Calculated properties

GdCuAl [P6$_3$/mmc] by GGA-PBE => E$_{form}$ -0.36 eV/atom
CoNiGeSi [Pmn21], +1.2% uniaxial strain along [010] by GGA-PBE => mean atomic volume 12.8 Å3/atom
HfZr$_2$O$_6$ [C2], on the lattice of HfTi2O6 by GGA-PBEsol => static ε$_r$ 5.5
Ge2STe [Cm], -1.2% uniaxial strain along [100] by GGA-PBE (remark: doubtful) => electron effective mass 0.19 m₀
rock salt magnesium sulphide [Fm$\bar{3}$m], +2.25% biaxial strain in the (111) plane, other dimensions held by TASK => hole effective mass (harmonic mean over directions) 0.589 m₀
dicopper oxide (Cu$_2$O) [Pn$\bar{3}$m] by GW (G₀W₀@LDA) => theoretical band-gap energy 1.37 eV [experimental value: band gap 2.1 eV (direct)]
CdI2-type tin(IV) selenide, +3% uniaxial strain along [1-100] by revPBE+D3(BJ) => mean atomic volume 25.0 Å3/atom [experimental value: unstrained SnSe2 (P-3m1): volume 25.64 Å³/atom (diffraction)]
antimony (Sb) [R$\bar{3}$m] by LDA (remark: doubtful: it includes the strain energy of another functional's geometry) => energy per atom referenced to the R$\bar{3}$m structure 9.69 meV/atom
AgIn$_2$ [R3m], -0.75% uniaxial strain along [11-20] by GGA-PBE => density of states within about 0.2 eV of the Fermi energy 0.426 states/eV per atom, uniaxial normal stress (compression negative) -0.043 GPa
InBNP [R3m] by PET-OMat-S (machine-learned potential) => arithmetic mean of the Voigt and Reuss shear moduli 66.29 GPa, Young's modulus (Voigt–Reuss–Hill average) 168.4 GPa, single-crystal elastic constant C11 223.0 GPa, single-crystal elastic constant C12 59.89 GPa, single-crystal elastic constant C13 61.22 GPa, single-crystal elastic constant C33 296.1 GPa
Fe$_2$CoPt [Pmmm] by GGA-PBEsol => mean atomic volume 12.2 Å3/atom
CuAu-ordered Ga2PAs [P-4m2], +2% biaxial strain in the (100) plane, other dimensions held by GW (G₀W₀@PBE) => theoretical direct band gap 1.102 eV [experimental value: GaP0.5As0.5 (alloy, F-43m): smallest direct gap 2.04 eV (polycrystal, 1e+17 carriers per cm³, 300 K, electroreflectance)]
In$_2$TeS [R$\bar{3}$m] by PET-OMAD-S (machine-learned potential) => E$_{form}$ -0.35 eV/atom
FeTe, sheet, on the lattice of FeSe by GGA-PBE => theoretical band-gap energy 0.00 eV
D022 VPd$_3$, -1.2% biaxial strain in the (001) plane by GGA-PBEsol => mean atomic volume 13.9 Å3/atom [experimental value: unstrained VPd3 (I4/mmm): volume 14.34 Å³/atom (diffraction)]
BaSrZr$_2$O$_6$ [P4/mmm], at 3 GPa by HSE06@PBE => theoretical direct band gap 5.211 eV
Al$_2$SeS [P$\bar{6}$m2], at 1 GPa by PBE+D3(BJ) => lattice parameter along the a axis 3.616 Å, unit-cell parameter c 15.68 Å, ρ$_{calc}$ 3.086 g/cm³, mean nearest-neighbour distance 2.373 Å, smallest first-neighbour distance of aluminum 2.328 Å, longest center-to-vertex distance in the Al coordination polyhedron 2.560 Å
Li$_2$CoCrF$_7$ [C2/m] by PBE+U => E$_{form}$ -2.85 eV/atom
Mg$_2$Zn$_3$S$_3$Se$_2$ [R3m] by MACE-MPA-0+D3(BJ) (machine-learned potential) => mean atomic volume 22.0 Å3/atom
δ′-niobium mononitride [P6$_3$/mmc] by GGA-PBE => transverse elastic wave velocity in the polycrystal 4.723 km/s, Debye temperature Θ$_D$ from the average sound velocity 704.0 K [experimental value: NbN (hexagonal epsilon-NbN, P63/mmc): transverse speed of sound 4.91 km/s (ceramic, 300 K, ultrasonic interferometry), Debye temperature 738 K (ceramic, 300 K, from elastic constants, ultrasonic interferometry)]
tantalum dioxybromide (TaO$_2$Br) [P4/mmm] by PBE0@PBE => theoretical band-gap energy 3.69 eV
CdHgSe$_2$ [P$\bar{4}$m2], -4.5% biaxial strain in the (001) plane, other dimensions held by GGA-PBE (remark: doubtful) => strain energy per atom 41.07 meV/atom
cubic lanthanum aluminum oxide [Pm$\bar{3}$m], +1.6% biaxial strain in the (001) plane by GGA-PBE (remark: doubtful) => hole effective mass (harmonic mean over directions) 0.924 m₀
LaBiAl$_2$O$_6$ [R32] by GGA-PBE => mean atomic volume 11.1 Å3/atom
SiGe [I$\bar{4}$m2], +3% uniaxial strain along [110] by GFN1-xTB (tight binding) => strain energy per atom 5.352 meV/atom, uniaxial normal stress (compression negative) 2.544 GPa
HfTa [P-3m1] by PBE+D3(BJ)-ATM+SOC => density of states within about 0.2 eV of the Fermi energy 1.539 states/eV per atom, avg. Fermi velocity v$_F$ 2.804 10⁵ m/s
Cd$_2$SnGeS$_4$, nanosheet by GGA-PBE (remark: doubtful: it includes the strain energy of another functional's geometry) => E$_{form}$ -0.31 eV/atom
In4Ga2P3As3 [Cm] by MACE-MPA-0 (machine-learned potential) => E$_{form}$ -0.27 eV/atom
Cs$_2$Pb$_2$Cl$_3$Br$_3$ [Pmmm] by GGA-PBEsol => lattice parameter along the a axis 5.589 Å, b-axis length 5.895 Å, unit-cell parameter c 11.51 Å, ρ$_{calc}$ 4.495 g/cm³, mean nearest-neighbour distance 3.084 Å, smallest first-neighbour distance of chlorine 2.790 Å
Li$_2$CuS$_2$ [P$\bar{4}$m2], P-4m2 order with 33% unlike pairs by vdW-DF2 (remark: doubtful) => density of states within about 0.4 eV of the Fermi energy 0.657 states/eV per atom
GeSSe, nanosheet by GGA-PBEsol (remark: doubtful) => CBM depth below vacuum 5.88 eV
baddeleyite-type hafnium dioxide, +1.5% biaxial strain in the (100) plane by GGA-PBE => lattice parameter along the a axis 5.110 Å, b-axis length 5.296 Å, unit-cell parameter c 5.423 Å, ρ$_{calc}$ 9.665 g/cm³, (100) out-of-plane strain -1.105 % [experimental value: HfO2 (P21/c): a = 5.116, b = 5.172, c = 5.295 Å (on the paper's own axes); unstrained HfO2 (monoclinic, baddeleyite type, P21/c): density 10.108 g/cm³ (298 K, X-ray density)]